Crystal & Space group & System & Theory & Remark & Result & measured \\
\hline
NbSi$_{3}$C$_{4}$ & P3m1 & - & DFT-PBEsol & - & electronic density of states near the Fermi level (within about 0.4 eV) 0.255 states/eV per atom & - \\
Cu$_{3}$Sn & Pmmn & (1 0 0) surface plane, 8.7 Å film & DFT-PBE & - & surface energy 0.84 J/m^2 & - \\
MoW$_{2}$S$_{3}$Se$_{3}$ & - & two-dimensional structure & BLYP & - & enthalpy of formation -0.67 eV/atom & - \\
rock-salt CsCl & Fm-3m & (110) surface, 12.2 Å film & r2SCAN+rVV10 & - & E$_{vac}$ − E$_{VBM}$ 5.78 eV & CsCl (Pm-3m): ionisation energy 7.71 eV (photoelectric threshold) \\
Ge$_{2}$SeS & - & two-dimensional structure & DFT-PBEsol & - & electron affinity 3.48 eV & - \\
L10 NiCu & P4/mmm & (1 1 0) surface plane, 10.5 Å film & DFT-PBE & doubtful & electronic density of states near the Fermi level (within about 0.2 eV) 1.339 states/eV per atom & - \\
alpha-PbO & P4/nmm & neutral O vacancy, 32-atom cell & DFT-PBE & - & calculated occupied-unoccupied gap 0.026 eV & - \\
Sr2Ca2SiGe & Pmn21 & - & HSE06@PBE & - & calculated bandgap 0.85 eV & - \\
Ti$_{3}$MoN$_{2}$ & Imm2 & (0 1 0) surface plane, 4.1 Å film & DFT-r2SCAN & - & nearest-neighbor distance averaged over all atoms 2.012 Å; height difference between the highest and lowest nuclei in the film 2.525 Å; minimum interatomic distance 1.972 Å & - \\
AsGaSe$_{2}$Te & Cm & two-dimensional structure, 2 layers & PET-OMat-S+D3(BJ) (machine-learned potential) & - & cleavage energy 0.42 J/m^2 & - \\
Li$_{4}$ScNbN$_{4}$ & P2/m & - & PW91 & - & calculated bandgap 0.94 eV & - \\
CdHgSSe & R3m & (11$\bar{2}$0) surface plane, 6.5 Å film & DFT-r2SCAN & - & surface energy 0.33 J/m^2 & - \\
TiNb$_{2}$TaC$_{4}$ & P2/m & neutral point defect V$_{Ta}$, 32-atom cell, from the pure elements & DFT-r2SCAN & - & ΔE$_{f}$ 5.42 eV & - \\
La2Ti2O7 & Cmc21 & neutral O vacancy (site 1 of 7), 44-atom cell & DFT-PBEsol & - & largest host-atom relaxation distance 0.727 Å & - \\
TaNbAsP & Pc & - & PET-MAD-S 1.6+D3(BJ) (machine-learned potential) & - & isotropic shear modulus μ (Hill approximation) 103.3 GPa; E$_{VRH}$ 257.8 GPa; VRH Poisson's ratio 0.248 & - \\
Zn$_{2}$Ge$_{2}$As$_{3}$P & C2 & - & PET-OMat-S (machine-learned potential) & - & isotropic shear modulus μ (Hill approximation) 40.12 GPa; E$_{VRH}$ 98.95 GPa; largest normal-mode wavenumber at the simulation cell's Brillouin-zone center 338.1 cm-1; formation energy referenced to the I$\bar{4}$2d phases of ZnGeAs$_{2}$ and ZnGeP$_{2}$ 4.126 meV atom⁻¹; VRH Poisson's ratio 0.233; longitudinal acoustic velocity (polycrystalline average) 4.872 km s⁻¹ & - \\
B2 NiAl & Pm$\bar{3}$m & (1 1 0) surface plane, 16.2 Å film & DFT-PBEsol & - & nearest-neighbor distance averaged over all atoms 2.453 Å; height difference between the highest and lowest nuclei in the film 14.33 Å; minimum interatomic distance 2.390 Å & - \\
sellaite (MgF$_{2}$) & - & (0 0 1) surface plane, 4.6 Å film & DFT-PBE & - & E$_{vac}$ − E$_{VBM}$ 7.57 eV & - \\
ScInGa$_{2}$O$_{6}$ & Cm & - & DFT-PBE & - & ρ$_{calc}$ 5.234 g/cc; nearest-neighbor distance averaged over all atoms 1.917 Å; cell length a 13.11 Å; b-axis lattice constant 3.232 Å; unit-cell parameter c 6.056 Å; conventional unit-cell parameter β 102.2 deg & - \\
In$_{2}$SeS & R3m & two-dimensional structure, 4 layers & r2SCAN+D4 & - & cleavage energy 0.21 J/m^2 & - \\
NbSiC$_{2}$ & R3m & (11$\bar{2}$0) surface plane, 4.8 Å film & DFT-PBEsol & - & work function Φ 4.33 eV & - \\
MnBi$_{2}$Te$_{4}$ & R$\bar{3}$m & two-dimensional structure, 2 layers & rSCAN & - & net spin moment 0.71 μB/atom & - \\
IrTe2 & P-3m1 & - & DFT-PBE & - & cell volume per atom 25.4 Å³/atom & IrTe2 (C2): volume 23.77 Å³/atom (100 K, diffraction) \\
GeSiO$_{4}$ & Pmn2$_{1}$ & (1 0 0) surface plane, 7.0 Å film & DFT-PBE & - & E$_{vac}$ − E$_{VBM}$ 6.82 eV & - \\
Li$_{5}$Bi & R32 & neutral point defect V$_{Bi}$, 24-atom cell, Bi-rich & SevenNet-0 (machine-learned potential) & - & ΔE$_{f}$ 2.94 eV & - \\
Ta$_{2}$NbN$_{3}$ & P$\bar{6}$ & - & PET-OMAD-S (machine-learned potential) & - & cell volume per atom 11.3 Å³/atom & - \\
TiCs$_2$PCl & #187 & As dopant on a P site ($\mathrm{As_{P}}$), substitution level 1/7 & DFT-r2SCAN & - & cell length a 4.319 Å; unit-cell parameter c 11.64 Å; average nearest-neighbor distance at the 3-coordinate dopant site 2.583 Å; lattice volume change on a per-atom basis 0.944 % & - \\
stishovite (SiO$_{2}$) & P4$_{2}$/mnm & neutral point defect O$_{i}$, 24-atom cell, O-rich & MACE-MPA-0 (machine-learned potential) & - & ΔE$_{f}$ 5.37 eV & - \\
Ga$_{3}$Al$_{2}$Sb$_{5}$ & Imm2 & (1 0 0) surface plane, 6.5 Å film & DFT-PBEsol & doubtful & work function Φ 4.71 eV & - \\
RuNiGeSi & P2$_{1}$ & - & DFT-PBEsol & - & cell volume per atom 12.6 Å³/atom & - \\
Al$_{2}$AsN & P4/mmm & - & r2SCAN+rVV10 & - & cell volume per atom 13.5 Å³/atom & - \\
fluorite-type CoSi2 & Fm-3m & (111) surface, 12.2 Å film & DFT-PBE & - & electronic density of states near the Fermi level (within about 0.2 eV) 0.507 states/eV per atom & - \\